First-principles data

Calculations on InAuSb2 (space group P3m1) with DFT (PBE) (remark: without LO-TO splitting) yield a highest phonon wavenumber at q = 0 (without LO–TO splitting) of 156 1/cm.

Calculations on Pb2Si4C3Ge3 (space group P3m1, trigonal) with PET-OMAD-S (machine-learned potential) (remark: without LO-TO splitting) yield a highest phonon wavenumber at q = 0 (without LO–TO splitting) of 737 1/cm.

With PET-MAD-S 1.6 (machine-learned potential), we obtain for ordered GaP0.5As0.5 (space group C2, monoclinic) (remark: without LO-TO splitting) a highest phonon wavenumber at q = 0 (without LO–TO splitting) of 348 1/cm.

Calculations on ZnTe (space group F-43m, cubic) (ε_biax = +3% in the (001) plane, all other strains zero) with bond-order (force field) (remark: without LO-TO splitting) yield a highest phonon wavenumber at q = 0 (without LO–TO splitting) of 226 1/cm. Measurements on unstrained ZnTe (zinc blende, F-43m) find a highest zone-centre phonon of 177 cm⁻¹ (single crystal, 300 K, off-resonance Raman).

Calculations on RuCuAl (space group Imma) with PET-OMat-S (machine-learned potential) (remark: without LO-TO splitting) yield a highest phonon wavenumber at q = 0 (without LO–TO splitting) of 398 1/cm.

With GFN1-xTB (tight binding), we obtain for HfW3S8 (space group P-6m2, hexagonal) (remark: without LO-TO splitting) a highest phonon wavenumber at q = 0 (without LO–TO splitting) of 425 1/cm.

Calculations on ordered Ge0.25Si0.75 (space group P-4m2, tetragonal) (in the unit cell of SnSi3) with PET-OMAD-S (machine-learned potential) (remark: without LO-TO splitting) yield a highest phonon wavenumber at q = 0 (without LO–TO splitting) of 421 1/cm. Measurements on Ge0.25Si0.75 (diamond-type random alloy, Fd-3m) find a highest zone-centre phonon of 502 cm⁻¹ (film, 300 K, Raman scattering).

Calculations on Ce3Ga (space group Pm-3m) (at 1 GPa) with DFT (LDA) (remark: without LO-TO splitting) yield a highest phonon wavenumber at q = 0 (without LO–TO splitting) of 150 1/cm.

With DFT (PBE), we obtain for B2 CoFe (space group Pm-3m) (+2% biaxial strain in the (001) plane) (remark: without LO-TO splitting) a highest phonon wavenumber at q = 0 (without LO–TO splitting) of 233 1/cm.

Calculations on Zr4Hf2C3N3 (space group Cm, monoclinic) with MACE-MPA-0 (machine-learned potential) (remark: without LO-TO splitting) yield a highest phonon wavenumber at q = 0 (without LO–TO splitting) of 610 1/cm.

With DFT (PBEsol), we obtain for MnSiO3 (space group R-3, rhombohedral) (remark: without LO-TO splitting) a highest phonon wavenumber at q = 0 (without LO–TO splitting) of 761 1/cm.

With DFT (PBEsol), we obtain for orthorhombic RuB2 (ε_biax = +2.4% in the (001) plane, all other strains zero) (remark: without LO-TO splitting) a highest phonon wavenumber at q = 0 (without LO–TO splitting) of 754 1/cm.

Calculations on RbAu (space group Pm-3m) with PBE+SOC (remark: without LO-TO splitting) yield a highest phonon wavenumber at q = 0 (without LO–TO splitting) of 61 1/cm.

Calculations on cubic InN (under uniaxial strain of -2% in the [111] direction) with DFT (LDA) (remark: without LO-TO splitting) yield a highest phonon wavenumber at q = 0 (without LO–TO splitting) of 477 1/cm. Experimentally, InN (F-43m) has a highest zone-centre phonon of 457 cm⁻¹ (film, Raman scattering).

Calculations on TaSi5C6 (space group Pm, monoclinic) with MACE-MPA-0 (machine-learned potential) (remark: without LO-TO splitting) yield a highest phonon wavenumber at q = 0 (without LO–TO splitting) of 750 1/cm.

Calculations on Al2GaInN4 (space group Cm, monoclinic) (under uniaxial strain of +2.4% in the [010] direction) with DFT (PBEsol) (remark: without LO-TO splitting) yield a highest phonon wavenumber at q = 0 (without LO–TO splitting) of 709 1/cm.

With DFT (LDA), we obtain for V2CN (space group P4/mmm) (-0.8% biaxial strain in the (110) plane) (remark: without LO-TO splitting) a highest phonon wavenumber at q = 0 (without LO–TO splitting) of 657 1/cm.

With DFT (PBEsol), we obtain for ordered Sc0.5In0.5N (space group R-3m, rhombohedral) (P = 4 GPa) (remark: without LO-TO splitting) a highest phonon wavenumber at q = 0 (without LO–TO splitting) of 596 1/cm.

With WC, we obtain for ordered Mg0.5Zn0.5O (space group R3m, rhombohedral) (remark: without LO-TO splitting) a highest phonon wavenumber at q = 0 (without LO–TO splitting) of 551 1/cm.

Calculations on GaInScN3 (space group Imm2, orthorhombic) (-2.4% isotropic strain within the (001) plane) with DFT (PBEsol) (remark: without LO-TO splitting) yield a highest phonon wavenumber at q = 0 (without LO–TO splitting) of 661 1/cm.

With SevenNet-0 (machine-learned potential), we obtain for ordered Sc0.8In0.2N (space group R-3m, rhombohedral) (remark: without LO-TO splitting) a highest phonon wavenumber at q = 0 (without LO–TO splitting) of 634 1/cm.

With DFT (LDA), we obtain for hexagonal ZnSe (+2.4% isotropic strain within the (10-10) plane) (remark: without LO-TO splitting) a highest phonon wavenumber at q = 0 (without LO–TO splitting) of 213 1/cm. In experiments on unstrained ZnSe (zinc blende, F-43m), the highest zone-centre phonon is 205 cm⁻¹ (powder, 300 K, Raman scattering).

Calculations on InAgTi2 (space group P4mm, tetragonal) (under uniaxial strain of +2% in the [100] direction) with PET-OMat-S (machine-learned potential) (remark: without LO-TO splitting) yield a highest phonon wavenumber at q = 0 (without LO–TO splitting) of 271 1/cm.

Calculations on ordered In0.5Ga0.5Te (space group P4/mmm, tetragonal) with DFT (r2SCAN) (remark: without LO-TO splitting) yield a highest phonon wavenumber at q = 0 (without LO–TO splitting) of 118 1/cm.